Computed values

At the PET-OMat-S (machine-learned potential) level, EuCu2Si2 in I4/mmm, tetragonal shows an E_form of -0.49 eV atom⁻¹.
At the GGA-PBEsol level, a neutral Hf vacancy in Hf3VC4 in Pm-3m (32-atom cell) shows a N(E) within ~0.4 eV of EF of 0.254 states/eV per atom.
At the HSE12s level, a neutral vacant germanium site (VGe) (site 2 of 2) in Hf2Ge in P-62m, hexagonal (periodic cell with 27 atoms) shows a N(E) within ~0.4 eV of EF of 0.450 states/eV per atom.
According to optB86b-vdW+U, Ca4IrO6 in R-3c, rhombohedral has a highest spin magnetic moment among all atomic sites of 0.573 Bohr magnetons. When Ca4IrO6 (R-3c) is measured, the ordered moment is 0.42 μB (for Ir, taking the moments' arrangement from a calculation, at 4 K, by neutron diffraction, on a powder).
According to vdW-DF2, ordered PtS0.5Se1.5 in Pm, monoclinic has a N(E) within ~0.4 eV of EF of 0.171 states/eV per atom.
According to r2SCAN meta-GGA, Cu2ZrS3 (100) in C2/m, monoclinic (film thickness 9.1 Å) has a surface energy per unit area of 0.36 J m⁻².
According to GGA-PBEsol, Co5Ni4Cu2Ag in Cm, monoclinic has an atomic volume of 11.1 Å³/atom.
According to r2SCAN meta-GGA, a neutral Mn vacancy in LaMn2Rh3 in P6/mmm (36-atom cell, from the pure elements) has a formation energy E_f of 1.66 eV.
According to DFT-LDA, a neutral antimony-on-arsenic antisite (SbAs) (site 3 of 7) in ordered Ga0.875Al0.125As0.875Sb0.125 in R3m, rhombohedral (48-atom cell, chemical potentials of the pure elements) (remark: doubtful: it includes the strain energy of another functional's geometry) has a formation energy E_f of 0.59 eV.
According to GGA-PBEsol, orthorhombic TiPd martensite (100) (film thickness 9.1 Å) has a N(E) within ~0.2 eV of EF of 1.406 states/eV per atom.
According to HSE06 hybrid DFT, Cu8GaAl2 (100) in P-1, triclinic (film thickness 3.5 Å) has a calculated VBM–CBM gap of 0.00 eV.
At the HISS level, RuPtNi2 (100) in I-4m2, tetragonal (film thickness 3.6 Å) shows a N(E) within ~0.2 eV of EF of 0.260 states/eV per atom, a spin polarization ratio near the Fermi energy of -14.02 % and a highest spin magnetic moment among all atomic sites of 2.437 Bohr magnetons.
According to DFT-LDA, Ti2WCo3AlGe2 in Pm, monoclinic has a calculated VBM–CBM gap of 0.00 eV.
At the HSE06 hybrid DFT level, carbon-site germanium (GeC) (site 5 of 8) in Ti3Si5C8 in R3m, rhombohedral (x_Ge = 3.12%) shows a calculated largest energy gap near the Fermi level of 0.435 eV and a calculated highest occupied to lowest unoccupied eigenvalue gap of 0.435 eV.
According to rev-vdW-DF2, a (100) film of Hf2In5 (about 10 Å thick) has a vacuum work function of 4.00 eV.
At the AM05 level, ordered Ga0.25Al0.75P0.5Sb0.5 (010) in Cm, monoclinic (film thickness 8.2 Å) (remark: doubtful: it includes the strain energy of another functional's geometry) shows a surface energy per unit area of 0.64 J m⁻².